{"compound": "MgCl2 (anhydrous magnesium chloride)", "space_group": "#115", "method": "r2SCAN+D4", "volume [Å³ per atom]": 26, "lab value": "MgCl2 (P-3m1): volume 22.68 Å³/atom (diffraction)"}
{"compound": "Ba2SrTi3O9", "space_group": "#65", "system": "+0.8% [100] uniaxial strain", "method": "r2SCAN", "remark": "doubtful", "hole mass (harmonic mean over directions) [m_e]": 1.262}
{"compound": "Sr2ZrTiO6", "space_group": "#87", "system": "(110) biaxial strain, ε = -1.5%", "method": "PET-OMat-S (machine-learned potential)", "energy relative to the unstrained cell [meV/atom]": 6.644, "mean in-plane stress, positive in tension [GPa]": -5.506}
{"compound": "Ti2TaNi2PdGe3", "space_group": "Amm2", "system": "-1.5% biaxial strain in the (001) plane", "method": "SevenNet-l3i5 (machine-learned potential)", "volume [Å³ per atom]": 14}